{"formula": "ThSi2-type YSi2", "case": "ε_biax = +2.4% in the (001) plane", "xc": "hybrid DFT (HSE06)", "V/N [Å³/atom]": 19.3, "measured": "unstrained YSi2 (P6/mmm): volume 17.53 Å³/atom (diffraction)"}
{"formula": "SrSnS2", "sg": "R-3m, no. 166", "xc": "DFT (r2SCAN)", "remark": "without LO-TO splitting", "highest-frequency Γ mode without LO–TO splitting [1/cm]": 243}
{"formula": "Au8Zn2Al", "sg": "C2/m, no. 12", "xc": "DFT (PBEsol)", "E_f [eV/atom]": -0.20}
{"formula": "MgLa2ZrO6", "sg": "R-3, no. 148", "case": "ε_biax = +1% in the (0001) plane", "xc": "HSE06+BSE", "remark": "doubtful", "lowest direct exciton binding energy [eV]": 0.676, "energy of the first bright exciton [eV]": 5.350}
{"formula": "TiTa", "sg": "Pmmn, no. 59", "case": "constrained to the TiMo lattice", "xc": "HISS+SOC", "density of states within about 0.2 eV of the Fermi energy [states/eV per atom]": 0.773}
{"formula": "La4PS7", "sg": "P-4m2, no. 115", "xc": "HISS", "theoretical VBM–CBM gap [eV]": 0.00}
{"formula": "C14 TiCr2", "sg": "P63/mmc", "case": "-3% biaxial strain in the (0001) plane, other dimensions held", "xc": "DFT (r2SCAN)", "average nearest-neighbour interatomic distance [angstrom]": 2.471, "shortest Ti–X distance (X in the first shell) [angstrom]": 2.759, "longest Ti–neighbour distance in the first coordination sphere [angstrom]": 2.950}
{"formula": "IrNi4CuAl4", "sg": "Cm, no. 8", "xc": "DFT (PBEsol)", "E_f [eV/atom]": -0.59}
{"formula": "Ga4NP3", "sg": "P3m1, no. 156", "case": "under uniaxial strain of +2% in the [1-100] direction, other dimensions fixed", "xc": "PBEsol+D3(BJ)", "theoretical VBM–CBM gap [eV]": 0.00}
{"formula": "PtNb2S4Se2", "sg": "C2/m, no. 12", "case": "ε_biax = +1.2% in the (010) plane", "xc": "r2SCAN+D3(BJ)", "theoretical VBM–CBM gap [eV]": 0.00}
{"formula": "Mg2LaTaO6", "sg": "R-3, no. 148", "case": "pressurized to 7.5 GPa", "xc": "DFT (r2SCAN)", "median optical excitation energy [eV]": 9.165}
{"formula": "ZnCd4S3Se2", "sg": "R3m, no. 160", "xc": "optB88-vdW", "m_h* (harmonic average over directions) [m_0]": 0.312}
{"formula": "Fe6GaGe", "sg": "P4/mmm, no. 123", "case": "+3% biaxial strain in (001), no Poisson relaxation", "xc": "DFT (PBEsol)", "density of states within about 0.2 eV of the Fermi energy [states/eV per atom]": 0.521, "near-E_F spin polarization [%]": -61.54, "largest single-site spin moment (m_max) [μ_B]": 2.372, "magnetocrystalline anisotropy per atom (positive favours an easy axis over an easy plane) [meV/atom]": -0.007, "K_u [MJ/m³]": -0.089, "μ_orb of the most magnetic element [μ_B]": 0.061}
{"formula": "In3Al2Sb3As2", "sg": "Cm, no. 8", "case": "pressurized to 1.5 GPa", "xc": "hybrid DFT (HSE06)", "longest As–neighbour distance in the first coordination sphere [angstrom]": 2.640, "relative volume change [%]": -2.589}
{"formula": "ZnSiN2", "sg": "R3m", "xc": "DFT (PBEsol)", "D_calc [g/cm^3]": 4.821, "average nearest-neighbour interatomic distance [angstrom]": 1.779, "lattice parameter along the a axis [angstrom]": 3.059, "unit-cell parameter c [angstrom]": 15.49, "average nearest-neighbor distance at the 4-coordinate Si site [angstrom]": 1.821}
{"formula": "Ta4AlW5", "sg": "P4/mmm, no. 123", "case": "+2.4% biaxial strain in (100), no Poisson relaxation", "xc": "DFT (r2SCAN)", "average nearest-neighbour interatomic distance [angstrom]": 2.811, "shortest Al–X distance (X in the first shell) [angstrom]": 2.727, "longest Al–neighbour distance in the first coordination sphere [angstrom]": 3.356}
{"formula": "stannite-type Cu2HgGeS4", "case": "ε_biax = +2% in the (100) plane", "xc": "DFT (PBEsol)", "V/N [Å³/atom]": 19.9, "measured": "unstrained Cu2HgGeS4 (I-42m): volume 19.84 Å³/atom (diffraction)"}
{"formula": "CdSeO4", "sg": "Cmcm, no. 63", "xc": "evGW@r2SCAN", "theoretical VBM–CBM gap [eV]": 5.28}
{"formula": "Fr3RbCu4", "sg": "Pmmm", "case": "+0.5% biaxial strain in the (001) plane", "xc": "DFT (r2SCAN)", "longest Cu–neighbour distance in the first coordination sphere [angstrom]": 4.415}
{"formula": "HgZrF6", "sg": "P-31c", "xc": "DFT (PBEsol)", "E_f [eV/atom]": -2.85}
{"formula": "BaRhSbO6", "sg": "P-31c, no. 163", "xc": "DFT (PBEsol)", "magnetic moment per atom [μ_B/atom]": 0.22}
{"formula": "PtPd2NiGe4", "sg": "Pm, no. 6", "case": "uniaxial strain ε = +4.5% along [001]", "xc": "DFT (PBEsol)", "density of states within about 0.2 eV of the Fermi energy [states/eV per atom]": 0.328, "E_strain [meV/atom]": 10.73, "stress along the uniaxial loading direction (positive for tension) [GPa]": 4.969}
{"formula": "Ca2Cu3Zn", "sg": "R-3m, no. 166", "xc": "DFT (PBEsol)", "E_f [eV/atom]": -0.12}
{"formula": "IrCoRhAl4", "sg": "Amm2, no. 38", "case": "ε_biax = -2% in the (001) plane", "xc": "r2SCAN+rVV10", "theoretical VBM–CBM gap [eV]": 0.00}